Computed values

[HSE06] ilmenite-type CaSnO3: lattice constant a = 5.501 Å, lattice constant c = 15.36 Å [lab value: a = 5.487, c = 15.287 Å (diffraction)]
[r2SCAN+D3(BJ)] Ba2Bi2Se5 (P-3m1), Te substituting for Se (next to 3 Bi), 1 in 20: lattice constant a = 4.390 Å, lattice constant c = 17.37 Å, mean distance from the doped site to its 3 nearest neighbours = 3.072 Å, change in volume per atom = 1.071 %